DFT results

crystal; symmetry; system; theory; remark; result; measured
W₂Sn₂SeTe₇; Pm; -; rev-vdW-DF2; -; "ρ 7.563 g cm⁻³; mean NN distance 2.715 Å; a 7.537 Å; unit-cell parameter b 3.660 Å; cell length c 12.93 Å; cell angle beta (conventional cell) 103.8 deg"; -
Zn2InAl3O8; R-3m; -; MACE-MPA-0 (machine-learned potential); without LO-TO splitting; maximum zone-center phonon frequency (no LO-TO splitting) 661 cm-1; -
NbTi3O8; P2/m; -; DFT (r2SCAN); -; E − E(C2/m) -1.00 meV/atom; -
Ba₂CuSe₃; P6̄; -; PW91; doubtful: it includes the strain energy of another functional's geometry; formation energy from the elements -1.1 eV atom⁻¹; -
AlB₄As₅; Fmm2; -; DFT (LDA); -; density of states within about 0.2 eV of the Fermi energy 0.238 states/eV per atom; -
Sr₂HfZrO₆; Fm3̄m; -; MACE-MPA-0 (machine-learned potential); -; formation energy from the elements -3.4 eV atom⁻¹; -
Ta₂VNb₃C₆; C2/m; -; DFT (r2SCAN); -; "shortest V–X distance (X in the first shell) 2.178 Å; maximum first-shell V–neighbour separation r_max 2.200 Å"; -
SiO₂; I4₁/amd; at a pressure of 4 GPa; DFT (PBEsol); -; atomic volume 8 Å^3/atom; SiO2 (P3221) at ambient pressure: volume = 12.55 Å³/atom (diffraction)